DFT results

Co3Sn2AgIn2 intermetallic in R3m
functional: PET-OMat-S (machine-learned potential)
V/N: 17.5 A^3/atom

gold tin arsenide (AuSnAs) in C2
functional: r²SCAN
V/N: 25.2 A^3/atom

BaSiO3 in P212121
functional: PBEsol
V/N: 15.8 A^3/atom

SnGeSi4C4 in Cm, at 3 GPa
functional: PET-OMAD-S (machine-learned potential)
V/N: 12.8 A^3/atom

FeWP2 in P63/mmc
functional: MACE-MPA-0 (machine-learned potential)
V/N: 13.0 A^3/atom

lead cadmium sulfide (Pb3Cd2S5) in I4/mmm
functional: PBEsol
V/N: 23.5 A^3/atom

HP2-SiS2 in P21/c
functional: PBEsol
V/N: 22.0 A^3/atom
measured: SiS2 (I-42d): volume = 21.34 Å³/atom (diffraction)

alpha-CF4, under biaxial strain of +0.5% in the (001) plane
functional: HSE06+D3
V/N: 13.5 A^3/atom
measured: unstrained CF4 (C2/c): volume = 13.32 Å³/atom (diffraction)

vanadium selenide (V3Se4) in P-1, -0.75% uniaxial strain parallel to [001]
functional: PBEsol
V/N: 17.0 A^3/atom
measured: unstrained V3Se4 (C2/m): volume = 18.24 Å³/atom (diffraction)

ordered Sn0.5Ge1.5C5 in R3m
functional: r²SCAN
V/N: 9.7 A^3/atom

magnesium zirconium carbide (MgZr3C2) in P6_3/mmc
functional: SOGGA
V/N: 16.7 A^3/atom

ScRhSnAl4 intermetallic in P4/mmm, under biaxial strain of -0.5% in the (100) plane
functional: PBEsol
V/N: 17.5 A^3/atom